Computed values

β-CdTeO3 was studied in SCAN, where its cell volume per atom equals 15.0 Å³ per atom. Experimentally, it has a volume of 14.95 Å³/atom (293 K, diffraction).